Computed values

tetragonal CrGeSbO₆ in P4₂nm was studied in HSE, where its largest atomic magnetic moment equals 2.44 Bohr magnetons, its spontaneous magnetization equals 0.00 T and its energy change from FM to the most stable non-FM ordering equals -2 meV per magnetic atom.

Ca7Ir16VO48 in P1 was studied in r²SCAN, where its shear modulus equals 46 GPa and its Young's modulus equals 122 GPa.

rhombohedral ordered Zr₀.₂₅Ti₀.₇₅N(01-15) surface in R-3m was studied in r²SCAN, where its E_surf equals 1.84 J m-2.

Within r²SCAN+rVV10, tetragonal In₂SiTe₄ in I-4 is found to have an atomic volume of 35.7 A^3/atom.

triclinic Sn₂Se₅ in P1 was studied in r²SCAN+rVV10, where its net magnetic moment μ equals 0.00 μB per atom.

monoclinic Ag₇Te₂Se₂(021) surface in Cm was studied in r²SCAN, where its E_surf equals 0.14 J m-2.

cubic W₂Co₂₁B₆ in Fm-3m (double counting: fixed, kelvin: 600) was studied in r²SCAN+DMFT at 600 K with a fixed double counting, paramagnetic, where its DMFT bandgap E_g in the PM phase equals 0.0 eV.

Within r²SCAN+rVV10, tetragonal Sc₂AuZn in P4/mmm is found to have an atomic volume of 18.7 A^3/atom.

Within the study of a defect in HSE06 (with r²SCAN+rVV10's lattice and size correction), a tellurium-on-antimony substitution in monoclinic lanthanum orthoantimonate in P2₁/c is found to have a HSE06 acceptor ionisation energy of the defect, measured from the top of the valence band of 3.54 eV, a HSE06 trap depth of the deepest defect level, relative to the nearest band edge of 1.59 eV and a dopant donor ionisation energy from the conduction-band edge calculated with HSE06 of 1.59 eV.

Within r²SCAN, monoclinic OsMo₁₇N₃₆ in Cm is found to have a net magnetic moment μ of 0.00 μB per atom.

cubic trihafnium tetranitride was studied in the study of doping limits (r²SCAN, against HSE06's band edges), where its n-type pinning energy below the CBM equals 0.30 eV and its p-type doping limit above the VBM equals 0.07 eV.

rhombohedral RbSrCl₃ in R-3 was studied in HSE, where its atomic volume equals 36.9 A^3/atom.

orthorhombic ScZr₂N₂ in Immm was studied in r²SCAN, where its calculated electronic band gap equals 0.00 eV.

orthorhombic Ac₂Ni₂Hg(010) surface in Cmmm was studied in RPA, on RPBE's structures, where its ΔE_ads of CO at the RPA level equals -1.63 eV.

ZrCoCu in Imma was studied in r²SCAN, where its shear modulus equals 59 GPa and its Young's modulus equals 156 GPa.

tetragonal ZrTa₃C₄(100) surface in I4/mmm was studied in r²SCAN, where its E_surf equals 1.69 J m-2.

Within HSE06+D3, Cd4Te2SeS in I-42m is found to have a calculated smallest valence-to-conduction band separation at the same k-point of 1.45 eV, a calculated band gap including spin-orbit coupling of 1.21 eV, a density ρ of 5.72 g/cc and a decomposition energy (negative if stable) of 26 meV/atom.

Within HSEsol, triclinic Mg₇HgCd₈Te₄Se₁₂ in P1 is found to have an E_form of -0.92 eV atom⁻¹.

Within r²SCAN, FeB-type zirconium monogermanide(210) surface is found to have a ΔE_F* (r2SCAN) of -1.722 eV.

Within the study of doping limits (r²SCAN+rVV10, against HSE06's band edges), tetragonal AgIn₃Sb₂Te₂ in P-4m2 is found to have an n-type pinning energy below the CBM of -0.27 eV, a p-type doping limit above the VBM of 0.18 eV and a doping limit (lesser of n-type and p-type) of -0.27 eV.

Experiment gives UAl3 (Pm-3m) a volume of 19.23 Å³/atom (diffraction). UAl3 in Pm-3m was studied in r²SCAN, where its atomic volume equals 19.7 A^3/atom.

NaCaVO4 in Cmcm was studied in r²SCAN (on a learned potential's structures, which DFT didn't relax again where its forces were small, with any size correction from that potential's own relaxations) (remark: here with no correction for the supercell's size), where its copper interstitial migration energy along the most favorable pathway equals 0.641 eV.

Cu2Hg3S4 in Pbcn was studied in HSE, where its calculated electronic band gap equals 1.19 eV.

Within r²SCAN+rVV10, trigonal strontium disilicide in P-3m1 is found to have a shear modulus of 41 GPa and a Young's modulus of 100 GPa.

Ag(SO2)(AsF6) in P21/c was studied in HSE, where its calculated smallest valence-to-conduction band separation at the same k-point equals 4.33 eV.

tetragonal CaPdIn₅ in P4/mmm was studied in r²SCAN, where its net magnetic moment μ equals 0.00 μB per atom.

cubic GdCu₆O₈Cl in Fm-3m was studied in r²SCAN+U, where its density ρ equals 5.91 g/cc, its decomposition energy (negative if stable) equals 3 meV/atom and its density of states at the Fermi level equals 0.19 per eV per atom.

Within r²SCAN+U, tetragonal ZnMn₂F₆ in P4₂/mnm is found to have a bulk modulus of 102 GPa.

Within r²SCAN, tetragonal Ag₈Cd₁₅Al₈RhO₃₂ in I-4 is found to have a shear modulus of 20 GPa and a Young's modulus of 57 GPa.

orthorhombic ScZr₂Bi in Cmcm was studied in GGA-PBEsol, where its bulk modulus equals 83 GPa.

Within r²SCAN+rVV10, monoclinic Ag₂SnSe₃(010) surface in Cc is found to have an E_surf of 0.54 J m-2.

Within GGA-PBEsol, CaNbO3 in Pnma is found to have an atomic volume of 12.1 A^3/atom.